Computed values

DFT-PBE predicts that matlockite-type PbFBr has a V/N of 24.0 A^3/atom. In experiments on it, the volume is 22.10 Å³/atom (diffraction).
DFT-HSE06 gives TiGe2O6 [No. 5] a calculated band gap E_g of 6.00 eV.
AM05 predicts that NbHf2C2N [No. 156] has an E_form of -1.13 eV per atom.
DFT-r2SCAN gives AlCu2Ag [No. 187] a calculated band gap E_g of 0.00 eV.
PET-MAD-S 1.6 (machine-learned potential) gives SnSi4C5 [No. 160] (biaxially strained by +0.75% in the (10-10) plane) a strain energy of 1.889 meV atom⁻¹ and a mean in-plane stress σ_∥ (positive = tensile) of 3.478 GPa.
DFT-PBEsol gives TaNb3As2Bi2 [No. 25] (+3% axial strain in the [001] direction) a cell length a of 3.546 angstrom, a unit-cell parameter b of 3.564 angstrom, a length of lattice vector c of 12.66 angstrom, a ρ of 10.66 g/cc, an average distance from each atom to its closest neighbor of 2.696 angstrom and a shortest Nb nearest-neighbour distance of 2.638 angstrom.
DFT-PBEsol gives TaVO5 [P21/m] (+2.4% biaxial strain in the (001) plane) a distance from V to its farthest first-shell neighbor of 1.959 angstrom and a perpendicular strain ε_⊥ along the (001) normal of -1.932 %.
RPBE gives TiMg2SiO6 [No. 146] (-3% axial strain in the [1-100] direction) a V/N of 9.9 A^3/atom.
PET-OMat-S (machine-learned potential) predicts that CoPd5Si2Ge [No. 38] has a V/N of 14.3 A^3/atom.
SevenNet-0 (machine-learned potential) gives cubic potassium hexachlorostannate [No. 225] a V/N of 30.0 A^3/atom. Measurements on it find a volume of 27.45 Å³/atom (diffraction).
MACE-MPA-0 (machine-learned potential) predicts that SnSi3Ge4 [No. 38] (biaxially strained by -2.4% in the (010) plane) has a strain energy of 10.75 meV atom⁻¹ and a mean in-plane stress σ_∥ (positive = tensile) of -3.139 GPa.
DFT (LDA) predicts that MoW3S5Se3 [No. 6] (remark: doubtful) has an electron effective mass of 0.81 mₑ.
DFT-PBEsol gives AgNaB2H8 [No. 156] a ρ of 1.995 g/cc, an average distance from each atom to its closest neighbor of 1.373 angstrom, a cell length a of 4.357 angstrom, a length of lattice vector c of 8.130 angstrom and a mean distance between the sodium site and the 7 closest atoms of 2.227 angstrom.
DFT-PBEsol gives W2NbV2C5 [No. 166] (at 10 GPa) an electronic DOS in a window of about ±0.2 eV centered on the Fermi energy of 0.426 states/eV per atom.
DFT (LDA) predicts that cubic BaSnO3 [Pm-3m] has a cell length a of 4.091 angstrom, a ρ of 7.371 g/cc and an average distance from each atom to its closest neighbor of 2.215 angstrom. In the lab, it shows a = 4.12 Å (perovskite) and a density of 7.24 g/cm³.
PET-OMat-S+D3(BJ) (machine-learned potential) gives Hf3Ge3Si6N16 [No. 1] a V/N of 12.3 A^3/atom.